Calculated properties

At the PET-OMAD-S (machine-learned potential) level, beta-Si3N4 in P63/m (pressurized to 1.5 GPa) shows a volume per atom of 10.4 Å³ per atom. Experiment gives Si3N4 (P63/m) at ambient pressure a volume of 10.39 Å³/atom (200 K, diffraction). According to MEAM (force field), Co3Mn in P4/mmm has a volume per atom of 11.2 Å³ per atom. At the DFT (PBEsol) level, CdTiO3 in Imma shows a volume per atom of 11.0 Å³ per atom. As measured, CdTiO3 (Pna21) has a volume of 11.03 Å³/atom (diffraction). At the DFT (PBEsol) level, NiO in Fm-3m (remark: not the ground state) shows a volume per atom of 8.7 Å³ per atom. When NiO (Fm-3m) is measured, the volume is 9.08 Å³/atom (diffraction). At the DFT-LDA level, TaYBr7Cl in P1 (+1.2% (100) biaxial strain) shows a volume per atom of 27.9 Å³ per atom. At the r2SCAN meta-GGA level, ZrTi3Se8 in C222 shows a volume per atom of 24.1 Å³ per atom. According to MACE-MPA-0 (machine-learned potential), Cu4TiS4 in I-42m has a volume per atom of 17.5 Å³ per atom. At the rigid-ion Morse (force field) level, Ti2ZrBa3O9 in Cmmm (+3% [100] uniaxial strain) shows a volume per atom of 13.7 Å³ per atom. At the DFT (PBEsol) level, ordered Mg0.5Zn0.5O in P3m1 (+1% (11-20) biaxial strain) shows a volume per atom of 12.0 Å³ per atom. According to MACE-MPA-0 (machine-learned potential), tetragonal perovskite RuSrO3 in I4/mcm (+1% (001) biaxial strain) has a volume per atom of 12.7 Å³ per atom. In experiments on unstrained RuSrO3 (Pnma), the volume is 12.08 Å³/atom (diffraction). According to DFT-LDA, rock-salt TiN (pressurized to 10 GPa) has a volume per atom of 8.8 Å³ per atom. Experiment gives TiN (Fm-3m) at ambient pressure a volume of 9.49 Å³/atom (diffraction). According to SevenNet-0 (machine-learned potential), shandite-type Pb2Rh3Se2 (pressurized to 4 GPa) has a volume per atom of 19.6 Å³ per atom. According to PBE+SOC, LiAgTe in P4/nmm has a volume per atom of 21.3 Å³ per atom. According to DFT (PBEsol), Ga2MoSc in Pmm2 (+1% (001) biaxial strain) has a volume per atom of 16.9 Å³ per atom. At the DFT-LDA level, GeSi2N4 in R3m shows a volume per atom of 8.7 Å³ per atom. At the SevenNet-0+D3(BJ) (machine-learned potential) level, paraelectric NbLiO3 in R-3c shows a volume per atom of 10.9 Å³ per atom. Experiment gives it a volume of 10.29 Å³/atom (diffraction). At the PET-OMat-S (machine-learned potential) level, Ni3PdGeSi3 in Pm shows a volume per atom of 13.3 Å³ per atom. According to PET-MAD-S 1.6 (machine-learned potential), hexagonal MoP (+3.6% (0001) biaxial strain) has a volume per atom of 15.2 Å³ per atom. Experiment gives unstrained MoP (P-6m2) a volume of 14.35 Å³/atom (diffraction). At the MACE-MPA-0 (machine-learned potential) level, BiCs4SbCl12 in P-3m1 shows a volume per atom of 40.6 Å³ per atom. According to r2SCAN meta-GGA, AlLaSi in I41md has a volume per atom of 22.9 Å³ per atom. At the MACE-MPA-0 (machine-learned potential) level, Ti2NbCo8Cu in Pmm2 (-1% biaxial strain in the (001) plane) shows a volume per atom of 12.3 Å³ per atom. According to revPBE, Al2InN3 in I-4m2 has a volume per atom of 12.5 Å³ per atom. At the PET-OMAD-S (machine-learned potential) level, Cu6Pt in R-3m shows a volume per atom of 12.1 Å³ per atom. According to PET-OMat-S (machine-learned potential), Co7PdSi4 in Pmm2 has a volume per atom of 11.3 Å³ per atom. According to WC, ordered Ge0.375Si0.625 in Amm2 has a volume per atom of 21.1 Å³ per atom. According to DFT (PBE), PtCu5Al2 in R-3m (at 4 GPa) has a volume per atom of 12.7 Å³ per atom. According to DFT (PBE), ordered Hf0.5Zr0.25Ti0.25O2 in Pmm2 (pressurized to 10 GPa) has a volume per atom of 10.5 Å³ per atom. According to DFT (PBEsol), HfN in P63/mmc (+2.4% [0001] uniaxial strain) has a volume per atom of 11.5 Å³ per atom. When unstrained HfN (Fm-3m) is measured, the volume is 11.53 Å³/atom (diffraction). At the rev-vdW-DF2 level, PbSnSSe in P-6m2 (at 1 GPa) shows a volume per atom of 33.5 Å³ per atom. At the r2SCAN meta-GGA level, Al2Au2Th in P4/nmm (-1.5% (110) biaxial strain) shows a volume per atom of 19.8 Å³ per atom. According to EAM (force field), W3Mo5 in Cmm2 has a volume per atom of 15.8 Å³ per atom. At the CHGNet 0.3.0 (machine-learned potential) level, CuIn2GeO6 in P-6m2 (+2.4% biaxial strain in the (0001) plane) shows a volume per atom of 12.3 Å³ per atom.